When GeSi5 (space group Imm2) is calculated with MACE-MPA-0 (machine-learned potential), the formation energy from the elements is 0.01 eV atom⁻¹.

When the (001) surface of rock-salt ScN (space group Fm-3m) (9.0 Å film) is calculated with DFT-PBE, the electron affinity is 3.44 eV.

When Pt2GeSi (space group P21/m) is calculated with PET-OMat-S (machine-learned potential), the formation energy from the elements is -0.57 eV atom⁻¹.

When a sheet of Hf2SnS6 (space group C2/m) (1 layer) is calculated with HSE06@PBE, the calculated energy gap is 1.97 eV.

When a freestanding sheet of antimony(III) telluride (Sb2Te3) (space group R-3m) (3 layers) is calculated with DFT-HSE06, the calculated direct band gap is 0.435 eV.

We ran DFT-PBEsol on a neutral O interstitial in beta-Si3N4 (space group P63/m) (28-atom cell, N-rich) and found that its E_f is 1.42 eV.

We ran DFT-PBEsol on neutral Ni_Fe in Fe2CoPdNi4 (space group Pmmm) (32-atom cell, from the pure elements) and found that its E_f is 0.40 eV.

We ran DFT (LDA) on a freestanding sheet of 2H graphite (carbon) (1 layer) (remark: doubtful) and found that its work function φ is 4.48 eV. In experiments on C (graphene, P63/mmc), the work function is 4.5 eV (monolayer, UPS).

When the (10-10) surface of wurtzite AlN (space group P63mc) (8.1 Å film) is calculated with DFT-r2SCAN, the valence band maximum below the vacuum level is 5.79 eV. Measurements on AlN (P63mc) find an ionisation energy of 9.5 eV (air-exposed epitaxial film, unchanged after sputter and anneal, synchrotron ARUPS).

We ran DFT (LDA) on Al2SbBi (space group R3m) and found that its unit-cell parameter a is 4.376 Å and its lattice constant c is 21.45 Å.

When a (1 1 0) slab of rocksalt zirconium nitride (6.4 Å film) is calculated with DFT (LDA), the work function φ is 3.25 eV. When ZrN (Fm-3m) is measured, the work function is 3.9 eV.

We ran PET-MAD-S 1.6 (machine-learned potential) on a (1 1 0) slab of YAlSi (space group Cmcm) (14.8 Å film) and found that its surface energy σ is 1.54 J m⁻².